Calculated properties

[PBE+D3(BJ)] CdSnZn2O4 [Imm2], at a pressure of 5 GPa: volume = 14 Å³/atom
[DFT-PBE] TiNiCuGa [P4mm]: density of states within about 0.2 eV of the Fermi level = 0.526 states/eV per atom, mean Fermi velocity = 3.573 10⁵ m/s
[PET-MAD-S 1.6 (machine-learned potential)] TiSnS4 [Imma], -0.5% uniaxial deformation along [001]: volume = 22 Å³/atom
[DFT-PBE] iron monoantimonide [Cmcm], (001)-plane biaxial strain: +1%: density of states within about 0.4 eV of the Fermi level = 0.833 states/eV per atom, largest spin moment on one atom = 1.603 μB
[DFT-r2SCAN] SrCaRu2O6 [I-42m], -2% uniaxial deformation along [100]: density of states within about 0.2 eV of the Fermi level = 0.856 states/eV per atom, energy relative to the unstrained cell = 2.439 meV/atom, uniaxial stress, positive in tension = -2.879 GPa
[DFT-r2SCAN] MgSn2SSe2 [P-3m1]: volume = 24 Å³/atom
[PBE+D3(BJ)] BiVO2Se2 [P-6m2]: density = 7.542 g/cm³, mean distance to the nearest neighbour = 2.496 Å, lattice constant a = 2.955 Å, lattice constant c = 13.10 Å, mean distance from the Bi site to its 12 nearest neighbours = 3.085 Å
[DFT-PBEsol] Mn5FeSn2 [Amm2], +2% uniaxial deformation along [010]: net moment = 1.2 μB/atom
[DFT-PBEsol] L12 Fe3Pt, (001) plane strained biaxially by +2.4%, remaining dimensions unchanged: mean distance to the nearest neighbour = 2.639 Å, shortest distance from Fe to its first shell of neighbours = 2.639 Å, longest distance from Fe to its first shell of neighbours = 2.670 Å
[MACE-MPA-0 (machine-learned potential)] Sc2YAlO6 [P-6m2]: bulk modulus = 143 GPa
[PET-OMat-S (machine-learned potential)] NiAuSi4 [P4/mmm], at a pressure of 1.5 GPa: volume = 16 Å³/atom
[PET-OMat-S (machine-learned potential)] VAuZn2 [P4/mmm] (remark: without LO-TO splitting): top optical phonon = 228 cm-1
[DFT-PBE] In2Ga2N3As [Cm]: volume = 17 Å³/atom
[PET-OMAD-S (machine-learned potential)] TaNbP2 [Pc], Pc-type order, 75% pairs of dissimilar atoms: volume = 16 Å³/atom
[DFT-PBE] YAg2B2C [I4/mmm]: energy of formation = -0.1 eV/atom
[r²SCAN+D3(BJ)] CsInSe3 [P21/c]: mean electron mass = 0.50 m_e
[revPBE] thortveitite-type indium digermanate [C2/m]: mean electron mass = 0.21 m_e
[DFT-PBEsol] GaAlNP [Pmm2], -0.75% uniaxial deformation along [100]: lattice constant a = 3.462 Å, lattice constant b = 3.530 Å, lattice constant c = 4.917 Å, density = 3.915 g/cm³, mean distance to the nearest neighbour = 2.059 Å, shortest distance from Al to its first shell of neighbours = 1.954 Å
[MACE-MPA-0 (machine-learned potential)] barium tellurate [F-43m]: volume = 22 Å³/atom; vs lab value: BaTeO4 (P21/c): volume = 16.71 Å³/atom (295 K, diffraction)
[DFT-PBE] Ga2Al2NP3 [Pm], shear strain of +3% between the [010] and [001] directions: mean distance to the nearest neighbour = 2.159 Å, shortest distance from Al to its first shell of neighbours = 1.950 Å, longest distance from Al to its first shell of neighbours = 2.308 Å
[DFT-PBE] TaSbO5 [Pm]: static permittivity = 35
[LDA (VWN)] WMoTe4 [P-6m2], (0001)-plane biaxial strain: -2.4%: calculated smallest direct gap = 1.058 eV
[DFT-PBEsol] Al4P2AsSb [Cm]: mean distance from the Al site to its 4 nearest neighbours = 2.466 Å
[DFT (LDA)] PdCo2NiSi8 [C2/m] (remark: doubtful: it includes the strain energy of another functional's geometry): energy of formation = -0.5 eV/atom